Computed values

At the r2SCAN+rVV10 level, Rb3LaY2Te6 (rubidium lanthanum yttrium telluride) (C2/m) shows a number of 5s electrons per tellurium atom in filled states of 1.7, an occupied Te 5s band center relative to the valence band maximum of -9.85 eV, a number of 5p electrons per tellurium atom in filled states of 4.8 and an occupied Te 5p band center relative to the valence band maximum of -1.48 eV.
At the r2SCAN+rVV10 level, K2CaCeTe4 (P2/m) shows a m*_DOS (electrons) of 35 m0, a conduction band effective density of states Nc at 300 K of 5.1e+21 cm⁻³, a gap to the next-higher conduction band of 0.00 eV, a valence-band hole effective mass of 1.4 m0, a mh* (DOS) of 1.8 m0 and a valence band effective density of states Nv at 300 K of 6.1e+19 cm⁻³.
According to r2SCAN+rVV10, SrMg2BiSb (strontium magnesium bismuth antimonide) (P3m1) has an average QTAIM atomic volume of Sr of 21.1 Å³, an average QTAIM atomic volume of Mg of 8.0 Å³, an average QTAIM atomic volume of Bi of 59.1 Å³ and an average QTAIM atomic volume of Sb of 57.8 Å³.
At the r²SCAN level, the Ca-Ir-Zn-Al compound Ca2Ir3ZnAl4 (P-4m2) shows a L* (CIELAB colour) of 82, a color coordinate a* of 4, a b* of 5 and a CIELAB chroma C* of 6.
According to r²SCAN, La4CuGe3 (Pmm2) has an average Bader charge of La of 1.24 e, an average Bader charge of Cu of -0.98 e and an average Bader charge of Ge of -1.32 e.
According to r²SCAN, Al2Sn(BO3)2F2 (I41/amd) has a hole effective mass along c of 1.7 m0.
At the HSE06 level, BiIn3S4 (bismuth indium sulfide) (Cc) shows a calculated band gap of 1.20 eV.
According to r2SCAN+rVV10, C25H25BrO5 (P1) has an effective mass of holes at an angle of 11° to [11−1] of 9.4 m0.
According to r2SCAN+rVV10, N3O9Tb (P21/c) has an average Bader charge of Tb of 2.30 e, an average Bader charge of N of 0.90 e and an average Bader charge of O of -0.56 e.
According to r2SCAN+rVV10, C17H16HgO2S2 (P21) has an average Bader charge of Hg of 0.64 e, an average Bader charge of H of 0.06 e, an average Bader charge of C of 0.05 e, an average Bader charge of O of -1.18 e and an average Bader charge of S of 0.01 e.
At the r²SCAN level, alpha-Ga2O3 (R-3c) shows a compression modulus of 235 GPa. In experiments on it, the bulk modulus is 220 GPa (powder, synchrotron X-ray diffraction in a diamond-anvil cell).
According to r²SCAN, Zr2NbFe5B2 (P4/mbm) has a DOS at the Fermi level of 0.36 per eV per atom.